Simulation summary

DFT-HSE06 predicts that CuInCl4 (P-42c) has a calculated minimum direct band gap of 2.89 eV.

DFT-r2SCAN predicts that Sc₄AlAs (I422, no. 97) has a site magnetic moment (max.) of 0.22 μB, a spontaneous magnetization of 0.00 T, a modulus of the electron spin polarization P(E_F) of 0.0 % and an energy change from FM to the most stable non-FM ordering of -7 meV per magnetic atom.

r²SCAN+rVV10 predicts that I-AuBr (I4₁/amd, no. 141) has a net magnetic moment μ of 0.00 μB per atom.

DFT-r2SCAN gives LiFe₂N₂ (P4̄m2, no. 115) a site magnetic moment (max.) of 3.30 μB and a spontaneous magnetization of 0.00 T.

DFT-r2SCAN predicts that YIr2Be2 (I4/mmm) has a formation energy of -0.75 eV per atom.

DFT-PBE gives Z phase (CrNbN) a mass density of 7.83 g cm⁻³, an energy relative to competing phases of -6 meV per atom, a cohesive energy of 6.22 eV per atom and a Fermi-level density of states of 0.39 per eV per atom.

DFT-r2SCAN predicts that ZrFe₄As₂ (P4₂/mnm, no. 136) has a volume of 14.1 Å³ per atom.

r²SCAN+D4 gives (C₂H₄O)₂(Cl₂) (P1̄, no. 2) a mass density of 1.39 g cm⁻³ and an energy relative to competing phases of 314 meV per atom.

DFT-r2SCAN predicts that CdGe₂O₅ (C2/c, no. 15) has a formation energy of -1.70 eV per atom.

DFT-r2SCAN gives CsLaIrO₆ (P312, no. 149) a formation energy of -1.55 eV per atom.

r²SCAN+U gives MoO(PO₄) (Cc, no. 9) a volume of 12.4 Å³ per atom. When it is measured, the volume is 12.23 Å³/atom (300 K, diffraction).

DFT-r2SCAN gives ThMn₂ (Fd3̄m, no. 227) a mass density of 9.21 g cm⁻³, an energy relative to competing phases of -6 meV per atom, a cohesive energy of 4.16 eV per atom and a Fermi-level density of states of 0.66 per eV per atom.

DFT-PBE predicts that LaSI (Cmcm, no. 63) has a net magnetic moment μ of 0.00 μB per atom.

DFT-r2SCAN gives Ca₂Hf₃Ta₂O₁₃ (P1, no. 1) a volume of 11.8 Å³ per atom.

r²SCAN+U predicts that NiAlF₆ (P2₁/c, no. 14) (remark: the magnetic order is undecided) has a site magnetic moment (max.) of 0.97 μB, a spontaneous magnetization of 0.14 T and an energy change from FM to the most stable non-FM ordering of 0.0 meV per magnetic atom.

DFT-r2SCAN gives CdCO₃ (Pnma, no. 62) a formation energy of -1.42 eV per atom. When CdCO3 (R-3c) is measured, the formation enthalpy is -750.6 kJ/mol.

DFT-HSE06 predicts that Na₃MgMnO₅ (Cm, no. 8) has an E_g^HSE06 of 0.93 eV.

DFT-PBE gives Na4CoO4 (P-421c) a mass density of 2.89 g cm⁻³, an energy relative to competing phases of 47 meV per atom and a cohesive energy of 3.69 eV per atom. In the lab, Na4CoO4 (triclinic, P-1) shows a density of 2.87 g/cm³ (directly measured, not X-ray density).

DFT-r2SCAN predicts that Gd2Ru3Ge5 (Ibam) has a net magnetic moment μ of 0.00 μB per atom.

DFT-PBE gives Ta₄VB₄ (Immm, no. 71) a volume of 11.7 Å³ per atom.

r²SCAN+U predicts that ilmenite-type ZnMnO₃ has a net magnetic moment μ of 0.60 μB per atom.

DFT-r2SCAN gives Mg₂Hg₄Si₃Te₁₁ (P1, no. 1) a volume of 34.2 Å³ per atom.

DFT-r2SCAN predicts that RhSbAs (P2₁/c, no. 14) has a net magnetic moment μ of 0.00 μB per atom.

DFT-r2SCAN predicts that TlYSn₂S₄ (R3̄m, no. 166) has a net magnetic moment μ of 0.00 μB per atom.